First-principles data

compound  symmetry  system  experiment  theory  remark  result
Ga2AlB3N6  P3m1  -  -  PBE+D3(BJ)  -  density of states within about 0.4 eV of the Fermi level 0.260 states/eV per atom
TaReS3Se  P3m1  -  -  PBE+D3(BJ)  -  volume 18.4 Å³ per atom
simple cubic Bi  Pm-3m  -  Bi (R-3m): bulk modulus 31.3 GPa (293 K)  AM05  -  bulk modulus 51 GPa
CdPbSeTe  R3m  -  -  r2SCAN  without LO-TO splitting  top optical phonon 133 cm⁻¹
HfPbO2S  P4/mmm  -  -  PBE  -  calculated smallest direct gap 1.565 eV
CuLi2Cl3  P-3m1  -  -  PBEsol  -  calculated smallest direct gap 2.422 eV
ordered Mo0.75W0.25S2  -  atomically thin sheet, +3.2% equibiaxial in-plane strain  -  HSE06@PBE  -  calculated smallest direct gap 1.809 eV
Al2CTe  R3m  +1.5% shear, axes [1-100] and [0001]  -  PET-OMat-S (machine-learned potential)  without LO-TO splitting  top optical phonon 674 cm⁻¹
WZrO5  I4mm  -  -  PBEsol  doubtful  hole mass (harmonic mean over directions) 1.547 m_e
δ-CuTi  -  -  -  r2SCAN  -  lowest optical phonon at the zone centre (negative if imaginary) 201.5 cm⁻¹
Tl2ZnZrS4  C2/m  +2% biaxial strain in the (001) plane  -  PET-MAD-S 1.6 (machine-learned potential)  -  energy relative to the unstrained cell 2.808 meV/atom; mean in-plane stress, positive in tension 0.938 GPa
Ca2MnFeSi2  P-4m2  -  -  PBE  -  net moment 0.54 μB per atom
InSc2N3  P-3m1  +3% (0001) biaxial strain, out-of-plane dimension fixed  -  PBE  -  energy relative to the unstrained cell 28.97 meV/atom; mean in-plane stress, positive in tension 12.61 GPa
AlNbTiC  P-6m2  +0.8% (0001) biaxial strain  -  r2SCAN  -  strain normal to the (0001) plane -0.521 %
inverse Heusler AlCoMn2  -  +0.8% (001) biaxial strain  unstrained AlCoMn2 (F-43m): saturation moment per atom 0.5 μB (polycrystal, 5 K, SQUID magnetometry)  PBEsol  doubtful  net moment 0.50 μB per atom
BiCdS2Cl  Pnma  -3% (100) biaxial strain, out-of-plane dimension fixed  -  PBEsol  -  mean distance to the nearest neighbour 2.589 Å; shortest distance from Cl to its first shell of neighbours 2.644 Å; longest distance from Cl to its first shell of neighbours 2.644 Å
β-Si3N4  P6_3/m  initial structure: P63  formation enthalpy -828 kJ/mol (powder, 298.15 K, fluorine combustion calorimetry)  PBE  doubtful  energy of formation -1.01 eV per atom
Ni3Co3Fe2  Pmmm  -2.4% uniaxial strain parallel to [100]  -  MEAM (force field)  -  energy relative to the unstrained cell 3.728 meV/atom; uniaxial stress, positive in tension -4.321 GPa
NbW3Si8  C2/m  -  -  PBE  -  volume 13.9 Å³ per atom
ordered Zn0.5Cd0.5O  P4/mmm  -  -  PET-OMat-S (machine-learned potential)  -  elastic constant C44 55.24 GPa; Poisson's ratio (Hill average) 0.344; longitudinal speed of sound in a polycrystal 5.295 km/s; transverse speed of sound in a polycrystal 2.582 km/s; elastic Debye temperature 375.6 K
tetragonal ZrSrO3  I4/mcm  -  ZrSrO3 (Pnma): volume 13.79 Å³/atom (diffraction)  PET-MAD-S 1.6+D3(BJ) (machine-learned potential)  -  volume 13.8 Å³ per atom
SnTiPb2O6  Fm-3m  -  -  PBE  -  volume 13.3 Å³ per atom
Ta2O5  I4/mmm  -  Ta2O5 (Amm2): band gap 4.0 eV (powder, diffuse reflectance)  HSE06@PBE  -  calculated smallest direct gap 3.467 eV
Co2Fe2BC  Pm  -1.5% uniaxial strain parallel to [100]  -  PBEsol  -  density of states within about 0.2 eV of the Fermi level 0.845 states/eV per atom; spin polarisation near the Fermi level -55.24 %; largest spin moment on one atom 1.731 μB; energy relative to the unstrained cell 1.014 meV/atom; uniaxial stress, positive in tension -2.398 GPa